Computed values

Q: What does r2SCAN+rVV10 give for BaZnV2O7 (P21/c)?
A: The magnetic moment is 0.00 Bohr magnetons per atom.

Experimentally, ThGeO4 (I41/amd) has a density of 7.08 g/cm³ (zircon (β), directly measured density).
Q: What does r²SCAN give for thorium germanate (ThGeO₄) (#141)?
A: The density is 7.09 g/cc, the energy above the convex hull of competing phases is -9 meV per atom and the E_coh is 6.55 eV/atom.

Task: estimate the r²SCAN result for TaH₃As₂O₉ (#5).
Answer: density 4.62 g/cc, energy above the convex hull of competing phases 33 meV per atom and E_coh 4.69 eV/atom

Q: What does HSE give for KBP2O7 (P-1)?
A: The calculated electronic band gap is 7.94 eV.

Task: estimate the r²SCAN result for Pt₅AgP (#123).
Answer: ΔEf -0.22 eV/atom

Experiment gives Na2Si2O5 (phase not stated) a formation enthalpy of -2398 kJ/mol, or -2.762 eV/atom (298 K).
Q: What does r²SCAN give for kappa-sodium disilicate?
A: The ΔEf is -2.73 eV/atom.

Q: What does r²SCAN give for Pb₂DySbO₆ (#146)?
A: The density is 9.05 g/cc and the energy above the convex hull of competing phases is 18 meV per atom.

Q: What does r2SCAN+rVV10 give for LaPo (Fm-3m)?
A: The atomic volume is 36.1 Å^3/atom.

Q: What does r²SCAN give for Y₂CoGa₈ (#123)?
A: The spin polarization of the current (negative for minority spin) is 0.0 %, the ωp,min over all directions is 3.30 eV, the highest Drude plasma frequency along any direction is 5.72 eV, the ρ0λ is 14.8 10⁻¹⁶ Ω m², the ρ₀λ in the most favourable transport direction is 11.8 10⁻¹⁶ Ω m² and the resistivity–mean free path product along the least favorable axis is 30.2 10⁻¹⁶ Ω m².

Task: estimate the HSE result for Sr₂RuH₆ (#225).
Answer: calculated electronic band gap 3.64 eV

Q: What does anisotropic Eliashberg theory in PBEsol give for L12 YPt3 (Pm-3m)?
A: The superconducting critical temperature Tc (anisotropic Migdal–Eliashberg) is 0.0 K.

Task: estimate the r²SCAN result for Co8Al3B6 (Cmmm).
Answer: density 6.75 g/cc, energy above the convex hull of competing phases 35 meV per atom, E_coh 5.37 eV/atom and density of states at the Fermi energy 0.31 per eV per atom

Task: estimate the r²SCAN result for ZrNiPt2 (Cmcm).
Answer: density 14.71 g/cc, energy above the convex hull of competing phases 11 meV per atom, E_coh 6.35 eV/atom and density of states at the Fermi energy 0.25 per eV per atom

Measurements on KLiTe (P4/nmm) find a volume of 30.12 Å³/atom (diffraction).
Task: estimate the r2SCAN+rVV10 result for KLiTe (#129).
Answer: atomic volume 29.4 Å^3/atom

Task: estimate the GGA-PBEsol result for ordered Na₀.₅Li₀.₅YO₂ (#5).
Answer: piezoelectric coefficient e33 along the direction of its maximum 2.48 C/m2, hydrostatic charge constant (dh) 7.9 pC/N, max. k_t² 11.0 %, minimum principal piezoelectric strain coefficient for a field along the polar axis -2.7 pC/N, maximum thickness-shear electromechanical coupling coefficient k² 31.1 % and maximum effective transverse piezoelectric coefficient e31,f 3.03 C/m2

Task: estimate the r2SCAN+rVV10 result for K₃Au₃P₂ (#166).
Answer: density 6.16 g/cc, energy above the convex hull of competing phases -42 meV per atom and E_coh 3.20 eV/atom

Q: What does r2SCAN+D4 give for AlSbO4 (P-421m)?
A: The ΔEf is -2.37 eV/atom.

Q: What does r2SCAN+rVV10 give for PdTiS₂ (#156)?
A: The ΔEf is -1.02 eV/atom.

Q: What does r2SCAN+rVV10 give for Cs2SnO3 (Cmcm)?
A: The magnetic moment is 0.00 Bohr magnetons per atom.

Task: estimate the r2SCAN+rVV10, averaged at 300 K result for BiSbBr₂ (#12).
Answer: average hole effective mass 0.44 mₑ

Task: estimate the r2SCAN+rVV10 result for LaRhSe (#216).
Answer: density 7.80 g/cc, energy above the convex hull of competing phases 278 meV per atom and E_coh 5.52 eV/atom

Task: estimate the r²SCAN result for Sr₂TiNbO₆ (#87).
Answer: r2SCAN product of volumetric thermal expansion coefficient and isothermal bulk modulus at 300 K 4.99 MPa/K

Q: What does HSE give for zinc germanium nitride (ZnGeN₂) (#115)?
A: The ΔEf is -0.20 eV/atom.

Task: estimate the r2SCAN with independent particles and HSE06's gap result for Rb₄(TeO₃)Te (#156).
Answer: electronic contribution to the relative permittivity at the independent-particle level 3.59, Abbe number 11.3, polarization anisotropy of the absorption onset 0.00 eV and absorption coefficient at 589 nm 0.00 per μm